Computed values

compound, symmetry, case, theory, remark, volume [Å³ per atom], lab value
orthorhombic ZrMoSi2, Pmc21, -, r²SCAN, -, 15.8, -
monoclinic MgCu2SiSeTe3, Cm, -, PET-MAD-S 1.6+D3(BJ) (machine-learned potential), -, 25.7, -
GaAlP2, Cm, -, PBEsol+D3(BJ), -, 20.1, -
tetragonal ScZrZn2, P4/mmm, -, GGA-PBEsol, -, 17.9, -
orthorhombic CuMo5, Cmmm, -, r²SCAN, -, 15.2, -
orthorhombic HgMg3STe3, Amm2, -, GGA-PBEsol, -, 30.8, -
monoclinic PbCd3Se2Te2, Cm, -, OFR2, -, 31.9, -
orthorhombic nickel monogermanide, Pmmn, -, SCAN+rVV10, -, 12.6, NiGe (Pnma): volume 13.40 Å³/atom (diffraction)
trigonal Cd6S2Se3Te, P3m1, -, GGA-PBEsol, -, 27.9, -
trigonal Zr4Si2CN, P-3m1, (0001)-plane biaxial strain: -1.5%, r²SCAN, -, 15.6, -
1T-HfS2, P-3m1, -, r2SCAN+D3(BJ), -, 22.2, -
ZrTaAg, P4/nmm, -, HISS+SOC, -, 19.3, -
monoclinic Al2PAs, C2/m, -, GGA-PBEsol, -, 22.3, -
hexagonal NbAl5, P6322, -, r²SCAN, -, 16.0, -
pyrite-type platinum dinitride, -, -, LAK, -, 9.7, -
3R-NbS2, R3m, -0.5% biaxial strain in the (0001) plane, GFN1-xTB (tight binding), doubtful: it relaxed to a cell whose proportions differ from the given one's by over 8%, 15.8, -